ordered MnGa<sub>0.2</sub>Al<sub>0.8</sub> (space group P4/mmm) / r2SCAN (remark: doubtful: the cell is unstable against strain in DFT) / elastic constant C44: 109.3 GPa / Poisson's ratio (Hill average): 0.304
C6H4S4 (space group P21/c), at 6 GPa / r2SCAN+D3(BJ) / longest distance from C to its first shell of neighbours: 1.344 Å / change in volume: -19.57 %
dibismuth tetroxide (space group P4<sub>2</sub>/mnm), rutile-type starting structure / HSE06 / calculated band gap: 0.00 eV [experiment: BiO2 (C2/c): optical gap = 2.0 eV (at an unstated temperature)]
simple hexagonal elemental silicon (space group P6/mmm), initial space group P6/mmm / LDA / calculated band gap: 0.00 eV [experiment: Si (cubic, Fd-3m): band gap = 1.11 eV]
CaNi<sub>2</sub>Al (space group P4/mmm) / LDA / calculated band gap: 0.00 eV
elemental nitrogen (space group P-1), at 3 GPa / PBEsol+D3 / mean electron mass: 1.15 electron masses
Cu<sub>6</sub>In<sub>2</sub>BiSb (space group P-6m2) / vdW-DF (remark: doubtful: it includes the strain energy of another functional's geometry) / energy of formation: 0.30 eV per atom
Li3N (space group P6/mmm), +1.2% biaxial strain in the (0001) plane / PBEsol / calculated band gap: 1.05 eV [experiment: unstrained Li3N (P6/mmm): band gap = 2.2 eV (300 K)]